First-principles data

orthorhombic weberite Na₂CoFeF₇ was studied in PBE+U, where its heat of formation equals -2.74 eV atom⁻¹. Within PBE, GeSi₅ (P2/m, monoclinic) is found to have a mean Ge-site bond distance (CN = 4) of 2.424 Å. Cu (Fm-3m) was studied in r2SCAN, where its density of electronic states g(E) within roughly 0.2 eV on either side of the Fermi level equals 0.283 states/eV per atom, its average Fermi velocity equals 11.54 10⁵ m/s, its isotropic shear modulus μ (Hill approximation) equals 57.36 GPa, its isotropic Young's modulus in the Voigt–Reuss–Hill (VRH) scheme equals 154.1 GPa, its C11 equals 201.2 GPa and its C12 equals 144.8 GPa. In experiments on it, the shear modulus is 48 GPa (polycrystal, 293 K), the Young's modulus is 117 GPa (fcc), the C11 is 168.4 GPa (single crystal, 300 K) and the C12 is 121 GPa (single crystal, 300 K). Within PET-OMat-S (machine-learned potential), magnesium antimonide (Mg₃Sb₂) (P3̄m1, trigonal) (-1.6% uniaxial deformation along [0001]) is found to have a volume of 26.3 Å^3/atom. In the lab, unstrained Mg3Sb2 (P-3m1) shows a volume of 26.18 Å³/atom (diffraction). Within PBEsol, gallium(III) arsenide (GaAs) (F4̄3m, cubic) (cell parameters taken from GaP) is found to have a conduction-band effective mass of 0.06 m0. In experiments on unstrained GaAs (zinc blende, F-43m), the electron mass is 0.067 m_e (literature value). Ta2NbCN2 (P3m1) was studied in WC, where its density of electronic states g(E) within roughly 0.2 eV on either side of the Fermi level equals 0.394 states/eV per atom. Na₄SnO₃ (Cc, monoclinic) (ε_biax = -2.4% in the (100) plane) was studied in PBEsol, where its conduction-band effective mass equals 1.45 m0. CsLuC₂O₆ (C2/c, monoclinic) (-2% uniaxial deformation along [100]) was studied in HSE06@PBE, where its calculated energy gap equals 6.54 eV. Cd2SeTe (P3m1) (-0.8% biaxial strain in the (0001) plane) was studied in PBEsol, where its lowest ω_opt(Γ) (< 0 if imaginary) equals 28.46 cm⁻¹. Within WC, half-Heusler TiPtGe (F4̄3m, cubic) (ε_biax = +0.8% in the (001) plane) is found to have a hole effective mass mh* harmonically averaged over directions of 0.640 m0. Cd3SiO5 (P4/nmm) (+0.5% biaxial strain in the (001) plane) was studied in MACE-MPA-0+D3(BJ) (machine-learned potential), where its strain energy Es equals 0.250 meV/atom and its mean biaxial stress (tension positive) equals 0.593 GPa. Ti4Mo2BN (P-3m1) (on the lattice of Zr4Mo2BN) was studied in LAK, where its calculated energy gap equals 0.00 eV.